First-principles data

| Formula | Symmetry | Functional | Remark | Result | observed |
|---|---|---|---|---|---|
| Lu2(CN2)3 | R-3c | r²SCAN | - | a-axis lattice thermal conductivity at 300 K (r2SCAN, phonon BTE) 2.82 W/mK; phonon thermal conductivity along b at 300 K from r²SCAN Boltzmann transport calculations 2.82 W/mK; lattice thermal conductivity κ_L in the c direction at 300 K from the phonon BTE with the r2SCAN functional 4.74 W/mK; mean free path above which phonons carry half of the heat at 300 K (Boltzmann transport, r²SCAN) 19.1 nm; isotope-pure κ_ph at T = 300 K, averaged over directions (BTE, r2SCAN) 3.46 W/mK; four-phonon contribution to the total scattering rate of heat-carrying phonons at 300 K (BTE, r2SCAN) 38.0 % | - |
| Hg3BeSe4 | P-43m | r²SCAN | - | a-axis lattice thermal conductivity at 300 K (r2SCAN, phonon BTE) 0.86 W/mK; phonon thermal conductivity along b at 300 K from r²SCAN Boltzmann transport calculations 0.86 W/mK; lattice thermal conductivity κ_L in the c direction at 300 K from the phonon BTE with the r2SCAN functional 0.86 W/mK; mean free path above which phonons carry half of the heat at 300 K (Boltzmann transport, r²SCAN) 33.9 nm; isotope-pure κ_ph at T = 300 K, averaged over directions (BTE, r2SCAN) 0.86 W/mK; four-phonon contribution to the total scattering rate of heat-carrying phonons at 300 K (BTE, r2SCAN) 37.4 % | - |
| Sr3CaO4 | Imm2 | r²SCAN | - | a-axis lattice thermal conductivity at 300 K (r2SCAN, phonon BTE) 10.59 W/mK; phonon thermal conductivity along b at 300 K from r²SCAN Boltzmann transport calculations 18.36 W/mK; lattice thermal conductivity κ_L in the c direction at 300 K from the phonon BTE with the r2SCAN functional 9.95 W/mK; mean free path above which phonons carry half of the heat at 300 K (Boltzmann transport, r²SCAN) 85.0 nm; isotope-pure κ_ph at T = 300 K, averaged over directions (BTE, r2SCAN) 13.02 W/mK; Γ_4ph/Γ_total of heat-carrying phonons (r2SCAN, 300 K) 6.07 % | - |
| stannite Cu₂HgGeTe₄ | I4̄2m | r²SCAN | without scattering by electrons | a-axis lattice thermal conductivity at 300 K (r2SCAN, phonon BTE) 2.82 W/mK; phonon thermal conductivity along b at 300 K from r²SCAN Boltzmann transport calculations 2.82 W/mK; lattice thermal conductivity κ_L in the c direction at 300 K from the phonon BTE with the r2SCAN functional 2.22 W/mK; isotope-pure κ_ph at T = 300 K, averaged over directions (BTE, r2SCAN) 2.64 W/mK; r2SCAN-BTE phonon thermal conductivity at 300 K, maximised over all directions 2.82 W/mK | - |
| wurtzite-derived Zn₃MoN₄ | - | r²SCAN | - | a-axis lattice thermal conductivity at 300 K (r2SCAN, phonon BTE) 30.37 W/mK; phonon thermal conductivity along b at 300 K from r²SCAN Boltzmann transport calculations 28.99 W/mK; lattice thermal conductivity κ_L in the c direction at 300 K from the phonon BTE with the r2SCAN functional 35.11 W/mK; mean free path above which phonons carry half of the heat at 300 K (Boltzmann transport, r²SCAN) 221.2 nm; isotope-pure κ_ph at T = 300 K, averaged over directions (BTE, r2SCAN) 33.86 W/mK; four-phonon contribution to the total scattering rate of heat-carrying phonons at 300 K (BTE, r2SCAN) 7.0 % | - |
| magnesium cadmium sulfide (Mg₅CdS₆) | C2/m | r²SCAN | - | a-axis lattice thermal conductivity at 300 K (r2SCAN, phonon BTE) 4.48 W/mK; phonon thermal conductivity along b at 300 K from r²SCAN Boltzmann transport calculations 4.30 W/mK; lattice thermal conductivity κ_L in the c direction at 300 K from the phonon BTE with the r2SCAN functional 4.69 W/mK; mean free path above which phonons carry half of the heat at 300 K (Boltzmann transport, r²SCAN) 22.7 nm; isotope-pure κ_ph at T = 300 K, averaged over directions (BTE, r2SCAN) 4.48 W/mK; four-phonon contribution to the total scattering rate of heat-carrying phonons at 300 K (BTE, r2SCAN) 12.5 % | - |
| LiAlTe₂ (lithium aluminum telluride) | I4̄2d | r²SCAN | - | a-axis lattice thermal conductivity at 300 K (r2SCAN, phonon BTE) 6.41 W/mK; phonon thermal conductivity along b at 300 K from r²SCAN Boltzmann transport calculations 6.41 W/mK; lattice thermal conductivity κ_L in the c direction at 300 K from the phonon BTE with the r2SCAN functional 8.59 W/mK; mean free path above which phonons carry half of the heat at 300 K (Boltzmann transport, r²SCAN) 115.1 nm; isotope-pure κ_ph at T = 300 K, averaged over directions (BTE, r2SCAN) 7.44 W/mK; four-phonon contribution to the total scattering rate of heat-carrying phonons at 300 K (BTE, r2SCAN) 14.4 % | - |
| magnesium mercury telluride (MgHgTe₂) | R3m | r²SCAN | - | a-axis lattice thermal conductivity at 300 K (r2SCAN, phonon BTE) 2.01 W/mK; phonon thermal conductivity along b at 300 K from r²SCAN Boltzmann transport calculations 2.01 W/mK; lattice thermal conductivity κ_L in the c direction at 300 K from the phonon BTE with the r2SCAN functional 1.32 W/mK; mean free path above which phonons carry half of the heat at 300 K (Boltzmann transport, r²SCAN) 22.6 nm; isotope-pure κ_ph at T = 300 K, averaged over directions (BTE, r2SCAN) 1.80 W/mK; four-phonon contribution to the total scattering rate of heat-carrying phonons at 300 K (BTE, r2SCAN) 31.0 % | - |
| Zn₅Se₄S | R3m | r²SCAN | - | a-axis lattice thermal conductivity at 300 K (r2SCAN, phonon BTE) 15.72 W/mK; phonon thermal conductivity along b at 300 K from r²SCAN Boltzmann transport calculations 15.72 W/mK; lattice thermal conductivity κ_L in the c direction at 300 K from the phonon BTE with the r2SCAN functional 13.30 W/mK; mean free path above which phonons carry half of the heat at 300 K (Boltzmann transport, r²SCAN) 213.0 nm; isotope-pure κ_ph at T = 300 K, averaged over directions (BTE, r2SCAN) 15.53 W/mK; four-phonon contribution to the total scattering rate of heat-carrying phonons at 300 K (BTE, r2SCAN) 13.7 % | - |
| GaS | R3m | r²SCAN+D4 | - | a-axis lattice thermal conductivity at 300 K (r2SCAN, phonon BTE) 40.68 W/mK; phonon thermal conductivity along b at 300 K from r²SCAN Boltzmann transport calculations 40.68 W/mK; lattice thermal conductivity κ_L in the c direction at 300 K from the phonon BTE with the r2SCAN functional 2.47 W/mK; four-phonon contribution to the total scattering rate of heat-carrying phonons at 300 K (BTE, r2SCAN) 10.7 %; mean free path above which phonons carry half of the heat at 300 K (Boltzmann transport, r²SCAN) 126.4 nm; isotope-pure κ_ph at T = 300 K, averaged over directions (BTE, r2SCAN) 30.11 W/mK | GaS (P63/mmc): thermal conductivity = 10 W/(m K) (single crystal, in the basal plane, 295 K, steady-state heat flow) |
| strontium molybdenum nitride (Sr₃MoN₄) | C2/c | r²SCAN | - | a-axis lattice thermal conductivity at 300 K (r2SCAN, phonon BTE) 1.67 W/mK; phonon thermal conductivity along b at 300 K from r²SCAN Boltzmann transport calculations 1.62 W/mK; lattice thermal conductivity κ_L in the c direction at 300 K from the phonon BTE with the r2SCAN functional 2.08 W/mK; mean free path above which phonons carry half of the heat at 300 K (Boltzmann transport, r²SCAN) 36.8 nm; isotope-pure κ_ph at T = 300 K, averaged over directions (BTE, r2SCAN) 1.79 W/mK; four-phonon contribution to the total scattering rate of heat-carrying phonons at 300 K (BTE, r2SCAN) 8.2 % | - |
| CuBe2AlTe4 | I-42m | r²SCAN+rVV10 | - | a-axis lattice thermal conductivity at 300 K (r2SCAN, phonon BTE) 19.58 W/mK; phonon thermal conductivity along b at 300 K from r²SCAN Boltzmann transport calculations 19.58 W/mK; lattice thermal conductivity κ_L in the c direction at 300 K from the phonon BTE with the r2SCAN functional 17.51 W/mK; mean free path above which phonons carry half of the heat at 300 K (Boltzmann transport, r²SCAN) 178.0 nm; isotope-pure κ_ph at T = 300 K, averaged over directions (BTE, r2SCAN) 20.12 W/mK; four-phonon contribution to the total scattering rate of heat-carrying phonons at 300 K (BTE, r2SCAN) 11.9 % | - |
| Hg₂SnGeP₄ | I4̄ | r²SCAN | - | a-axis lattice thermal conductivity at 300 K (r2SCAN, phonon BTE) 2.00 W/mK; phonon thermal conductivity along b at 300 K from r²SCAN Boltzmann transport calculations 2.00 W/mK; lattice thermal conductivity κ_L in the c direction at 300 K from the phonon BTE with the r2SCAN functional 1.97 W/mK; mean free path above which phonons carry half of the heat at 300 K (Boltzmann transport, r²SCAN) 79.3 nm; isotope-pure κ_ph at T = 300 K, averaged over directions (BTE, r2SCAN) 2.02 W/mK; four-phonon contribution to the total scattering rate of heat-carrying phonons at 300 K (BTE, r2SCAN) 23.8 % | - |
| CuMg2GaSe4 | I-42m | r²SCAN+rVV10 | - | a-axis lattice thermal conductivity at 300 K (r2SCAN, phonon BTE) 6.23 W/mK; phonon thermal conductivity along b at 300 K from r²SCAN Boltzmann transport calculations 6.23 W/mK; lattice thermal conductivity κ_L in the c direction at 300 K from the phonon BTE with the r2SCAN functional 5.58 W/mK; mean free path above which phonons carry half of the heat at 300 K (Boltzmann transport, r²SCAN) 87.7 nm; isotope-pure κ_ph at T = 300 K, averaged over directions (BTE, r2SCAN) 6.13 W/mK; four-phonon contribution to the total scattering rate of heat-carrying phonons at 300 K (BTE, r2SCAN) 18.2 % | - |
| Be2SnSiAs4 | I-4 | r²SCAN | - | a-axis lattice thermal conductivity at 300 K (r2SCAN, phonon BTE) 36.95 W/mK; phonon thermal conductivity along b at 300 K from r²SCAN Boltzmann transport calculations 36.95 W/mK; lattice thermal conductivity κ_L in the c direction at 300 K from the phonon BTE with the r2SCAN functional 30.19 W/mK; mean free path above which phonons carry half of the heat at 300 K (Boltzmann transport, r²SCAN) 331.4 nm; isotope-pure κ_ph at T = 300 K, averaged over directions (BTE, r2SCAN) 36.80 W/mK; four-phonon contribution to the total scattering rate of heat-carrying phonons at 300 K (BTE, r2SCAN) 6.4 % | - |
| RbCu2VS4 | Ama2 | r²SCAN | - | a-axis lattice thermal conductivity at 300 K (r2SCAN, phonon BTE) 0.71 W/mK; phonon thermal conductivity along b at 300 K from r²SCAN Boltzmann transport calculations 0.35 W/mK; lattice thermal conductivity κ_L in the c direction at 300 K from the phonon BTE with the r2SCAN functional 1.31 W/mK; mean free path above which phonons carry half of the heat at 300 K (Boltzmann transport, r²SCAN) 12.7 nm; isotope-pure κ_ph at T = 300 K, averaged over directions (BTE, r2SCAN) 0.80 W/mK; four-phonon contribution to the total scattering rate of heat-carrying phonons at 300 K (BTE, r2SCAN) 25.0 % | - |